| formula | space group | case | functional | remark | result | expt. |
|---|---|---|---|---|---|---|
| B2 LaZn | - | - | r2SCAN | - | formation energy from the elements -0.33 eV per atom | formation enthalpy -60 kJ/mol, or -0.311 eV per atom (give or take 0.053, at 298 K, by solution calorimetry in tin) |
| ordered Mg0.5Zn0.5O | P-4m2, #115 | at 12 GPa | HSE06@PBE | - | calculated E_gap 4.07 eV | Mg0.5Zn0.5O (alloy): band gap 4.5 eV (film) |
| defect chalcopyrite CdGa2Te4 | I-4, #82 | - | PBE | - | electron band mass 0.11 m_0 | - |
| HgZnS2 | P63mc | +2.25% uniaxial strain along [1-100], other dimensions held | PBE | doubtful: the gap is so narrow that the bands may be inverted | electron band mass 0.05 m_0 | - |
| TiCr2Ta3C6 | P3, #143 | - | SevenNet-0 (machine-learned potential) | - | wavenumber of the lowest-lying optical phonon at the Brillouin zone centre (negative if imaginary) 80.04 cm^-1 | - |
| Co2GaAl2 | P3m1, #156 | - | PBEsol | - | crystal density 6.056 g/cm3; mean nearest-neighbour distance 2.398 angstrom; cell length a 3.982 angstrom; lattice constant c 4.822 angstrom; mean bond length between the Co site and its 11 nearest neighbours 2.509 angstrom | - |
| Mo6AlGe | Pm-3, #200 | - | PBE | - | formation energy from the elements -0.21 eV per atom | - |
| beta-TeO3 | - | - | HSE06@PBE | - | calculated direct gap Eg,dir 2.697 eV | - |
| ordered Sn0.5Ge0.5 | P6_3/mmc, #194 | - | GFN1-xTB (tight binding) | doubtful: it relaxed to a cell whose proportions differ from the given one's by over 8% | volume 21.4 A^3/atom | - |
| BaW6O18 | P6mm, #183 | (0001)-plane biaxial strain: -3% | r2SCAN | - | electronic DOS in a window of about ±0.4 eV centered on the Fermi energy 0.131 states/eV per atom | - |
| Ag2ZnGeS4 | I-4, #82 | +1.5% (001) biaxial strain, out-of-plane dimension fixed | GLLB-SC | - | calculated E_gap 1.94 eV | unstrained Ag2ZnGeS4 (tetragonal, I-42m): band gap 2.5 eV |
| Ga2AlN3 | P3m1, #156 | - | GW (G0W0 from PBE) | - | calculated direct gap Eg,dir 3.630 eV | Ga2AlN3 (alloy, P63mc): band gap 4.09 eV (film, photoluminescence peak) |
| cubic diamond (C) | - | ε_[110] = -0.5%, uniaxial | r²SCAN+D3(BJ) | - | calculated direct gap Eg,dir 5.813 eV | unstrained C (diamond, Fd-3m): smallest direct gap 7.02 eV (single crystal, 295 K, type IIb, optical) |
| HfVSe4 | P2_1/c, #14 | - | PBEsol | - | mean bond length between the Se site and its 3 nearest neighbours 2.555 angstrom | - |
| Al4HfZrC5 | R3m, #160 | at 3 GPa | PET-OMAD-S (machine-learned potential) | - | volume 11.6 A^3/atom | - |
| TiCr2NbO8 | Cmmm, #65 | - | PBEsol | - | volume 10.2 A^3/atom | - |
| SrSi2 | P4_132, #213 | +2.25% (001) biaxial strain, out-of-plane dimension fixed | PBEsol | - | strain energy per atom 8.849 meV atom⁻¹; mean in-plane normal stress in the tension-positive convention 2.793 GPa | - |
| GaAlN2 | Cm | - | PBEsol | - | calculated E_gap 2.86 eV | - |
| K3P | P6_3/mmc, #194 | - | HSE06 | - | calculated E_gap 0.95 eV | - |
| TiSn3S4Se4 | Cm, #8 | - | PBEsol | - | calculated E_gap 0.00 eV | - |
| ordered In0.5Al0.5N | P3m1, #156 | - | PBEsol | - | volume 12.9 A^3/atom | - |
| B1 NaBr | - | - | MACE-MPA-0 (machine-learned potential) | - | volume 27.6 A^3/atom | volume 26.64 Å³/atom (diffraction) |
| Ta3Co2NiB | Fd-3m, #227 | - | PBE | - | formation energy from the elements -0.27 eV per atom | - |
| NbRuCuAl | Pmmm, #47 | - | LAK | - | electronic DOS in a window of about ±0.2 eV centered on the Fermi energy 0.401 states/eV per atom; mean magnitude of the group velocity on the Fermi surface 5.871 10⁵ m/s | - |